DFT (r2SCAN) predicts that Zr3PtB3 [Amm2] has a theoretical band gap of 0.00 eV.
r2SCAN+U+rVV10 predicts that Zn2MnSnO6 [Imma] has an average volume per atom of 11.3 Å3/atom.
r2SCAN+rVV10 predicts that Bi2ZnZrO6 [Cmc21] has a formation energy from the elements of -2.08 eV/atom.
DFT (r2SCAN) predicts that Ti4SiN3 [P63/mmc] has a shear modulus G of 149 GPa and a tensile modulus of 368 GPa.
r2SCAN+rVV10 predicts that ZnGe2P2 [P2] has an average volume per atom of 20.3 Å3/atom.
r2SCAN+DMFT at 600 K with U = 5.7 eV and a fixed double counting predicts that Hf3Cr3Si3H2 [Pmmn] (u: 5.7, double counting: fixed, bands: r2scan, kelvin: 600) has a magnetic-ion contribution to the states at the poorer edge of the DMFT gap (0 if there is no gap or a wide band sets it) of 0.00 %.
DFT (r2SCAN) predicts that BaMn2As2 [I4/mmm] has a formation energy from the elements of -0.99 eV/atom.
r2SCAN+U gives AlVMoO4 [Imma] a B0 of 199 GPa.
DFT (r2SCAN) predicts that BeAl2O4 [Fd-3m] has an average volume per atom of 8.1 Å3/atom. When BeAl2O4 (Pnma) is measured, the volume is 8.16 Å³/atom (diffraction).
DFT (r2SCAN) predicts that Sc5C2 [P-3m1] (spin-unpolarized) has a ρ_calc of 3.14 g/cc, a cohesive energy Ec of 5.54 eV/atom and an electronic density of states at the Fermi level N(EF) of 0.848 per eV per atom.
DFT (r2SCAN) predicts that Hf2VN4 [Pnma] (remark: the magnetic order is undecided) has a maximum magnetic moment on an individual atom of 0.71 μ_B, a Js of 0.14 T, an unsigned degree of spin polarisation at EF of 74 % and a ferromagnetic stabilization energy relative to the lowest competing magnetic order of 3 meV per magnetic atom.
DFT (r2SCAN) predicts that SrTcAs2 [Imm2] (remark: the magnetic order is undecided) has a maximum magnetic moment on an individual atom of 0.75 μ_B, a Js of 0.10 T, an unsigned degree of spin polarisation at EF of 12 % and a ferromagnetic stabilization energy relative to the lowest competing magnetic order of 0.0 meV per magnetic atom.
DFT (r2SCAN) predicts that Ta3O4N [P21/m] has a magnetic moment of 0.00 μB/atom.
r2SCAN+U gives Li2Ni2(SO4)3 [Pbcn] an average volume per atom of 11.8 Å3/atom.
DFT (r2SCAN) gives Na3(ClO4)(O2) [P-42m] a ρ_calc of 2.44 g/cc, an E_hull (compound itself excluded from the hull) of 173 meV/atom and a cohesive energy Ec of 2.92 eV/atom.
r2SCAN+DMFT at 600 K with a fixed double counting gives Mn5NiSi6 [P21] a magnetic-ion contribution to the states at the poorer edge of the DMFT gap (0 if there is no gap or a wide band sets it) of 0.00 %.
DFT (r2SCAN) predicts that SmMo2Fe10 [Immm] (remark: 4f moments left out) has a maximum magnetic moment on an individual atom of 2.95 μ_B, a Js of 1.51 T, an unsigned degree of spin polarisation at EF of 29 % and a ferromagnetic stabilization energy relative to the lowest competing magnetic order of 112 meV per magnetic atom. In the lab, SmMo2Fe10 (I4/mmm) shows a saturation magnetisation of 0.97 T.
DFT (r2SCAN) predicts that ZrNbGe [I4/mmm] has a shear modulus G of 68 GPa and a tensile modulus of 177 GPa.
DFT (r2SCAN) gives Cu2AlS3 [Cc] an average volume per atom of 18.1 Å3/atom.
DFT (r2SCAN) predicts that MgVO2 [R-3m] has a formation energy from the elements of -2.60 eV/atom.
PBEsol+DMFT at 600 K with a fixed double counting, paramagnetic gives Ti9N [C2/m] (double counting: fixed, bands: pbesol, kelvin: 600) a charge gap of the paramagnetic DMFT solution of 0.0 eV, a DMFT mass enhancement of 1.21, a Sommerfeld coefficient γ per formula unit from DMFT of 26.0 mJ/(mol K²), a max. long-lived local moment mz (DMFT, PM phase) of 0.17 μ_B and a maximum instantaneous local moment along a single axis (DMFT) of 1.67 μ_B.
r2SCAN+rVV10 gives Ca2SnS4(001) [I-42d] a surface energy of 0.71 J/m².
DFT (r2SCAN) gives barium zirconium borate (BaZr(BO3)2) [P21/m] a formation energy from the elements of -3.13 eV/atom.
DFT (r2SCAN) gives GaNb3N6 [P1] a formation energy from the elements of -0.93 eV/atom.